Crystal & Symmetry & System & Functional & Remark & Calculated E_gap [eV] & expt. \\
\hline
Hf3TiO8 & Pm-3m & - & r2SCAN+rVV10 & - & 1.98 & - \\
Fe3Co2Mn & P-3m1 & +2% biaxial strain in the (10-10) plane, other dimensions held & AM05 & - & 0.00 & - \\
LuAlTiO₅ & Amm2 & 6 GPa & AM05 & - & 2.54 & - \\
2H-CuInO₂ & P6₃/mmc & -1% (0001) biaxial strain & HSEsol & - & 1.71 & - \\
cubic Cs₂AgInCl₆ & - & 0.5 GPa & DFT (PBE) & - & 1.00 & - \\
Be₃CdO₄ & Amm2 & constrained to the Be₃CuO₄ lattice & r2SCAN+rVV10 & - & 2.92 & - \\
ReRu & Pm-3m & - & optB86b-vdW & - & 0.00 & - \\
B4 MgS & - & - & DFT (PBE) & - & 3.39 & - \\
monoclinic ZrO2 & P21/c & -1% uniaxial strain along [001] & DFT (PBEsol) & - & 3.61 & unstrained ZrO2 (P21/c): band gap = 5.5 eV \\
RbSbP₂ & Fd-3m & - & DFT (r2SCAN) & - & 0.00 & - \\
HfSnSi2O8 & I-4m2 & - & DFT (r2SCAN) & - & 3.56 & - \\
CoZnAsBr & R3m & - & DFT (PBEsol) & - & 0.00 & - \\
VHfCN & R3m & (0001) in-plane biaxial strain of -1.5%, no out-of-plane cell relaxation & WC & - & 0.00 & - \\
AlB₅N₆ & Cm & - & HSE06@PBE & - & 3.97 & - \\
m-HfO₂ & - & (001) in-plane biaxial strain of +1.5%, no out-of-plane cell relaxation & DFT (PBEsol) & - & 3.93 & unstrained HfO2 (monoclinic, P21/c): band gap = 6.0 eV (approximate) \\
FePtNi₂ & Pmmm & +1.2% (001) biaxial strain & AM05 & - & 0.00 & - \\
Ta2Te3S & - & sheet, on the lattice of Mo2Te3S & DFT (PBEsol) & - & 0.00 & - \\
MnFe2PdNi8 & Pmmm & - & DFT (r2SCAN) & - & 0.00 & - \\
layered hexagonal ScN & - & -3% strain along the [0001] axis, no transverse cell relaxation & revPBE+D3(BJ)-ATM & - & 0.37 & unstrained ScN (rock salt, Fm-3m): band gap = 1.2 eV (ARPES) \\
zinc-blende Si₀.₅Ge₀.₅ & - & 2 GPa & DFT (PBEsol) & - & 0.43 & Si0.5Ge0.5 (alloy, amorphous): optical gap = 1.45 eV (film, hydrogenated a-Si,Ge:H, about 50 at.% Ge, glow discharge, Tauc plot) \\
Pb6S3Se2Te & P2/m & - & PBE0 & doubtful: the step to a band edge, which was taken from another method's bands, may not hold here & 1.09 & - \\
InAu₇O₄ & C2/m & - & DFT (PBEsol) & - & 0.44 & - \\
cubic BaZrO₃ & - & 6 GPa & HSE06@PBE & - & 5.12 & BaZrO3 (cubic perovskite, Pm-3m) at ambient pressure: band gap = 5.3 eV \\
W4S7Se & P3m1 & -1% uniaxial strain along [11-20] & HSE06@PBE & - & 1.33 & - \\
ordered Cd₀.₅Hg₀.₅Te & Cm & - & PBE+rVV10L & - & 0.00 & - \\
Hg₈S₄Te₃Se & P3m1 & - & DFT (PBEsol) & - & 0.00 & - \\
Gd₂TiN₃ & Immm & -2% (100) biaxial strain & DFT (PBEsol) & - & 0.00 & - \\
HfPtS₄ & P2/m & +3% strain along the [100] axis, no transverse cell relaxation & optB88-vdW & - & 0.76 & - \\
Si₄N₄Cl₃Br & - & atomically thin sheet & hybrid DFT (HSE06) & - & 4.10 & - \\
Zr₂Sn₂S₇Se & P3m1 & - & r2SCAN+rVV10 & - & 0.75 & - \\
ZrSe & P63/mmc & on the lattice of ZrTe & DFT (PBEsol) & - & 0.00 & - \\
Pb₃ZrTi₂O₉ & Pm & - & DFT (PBEsol) & - & 2.01 & - \\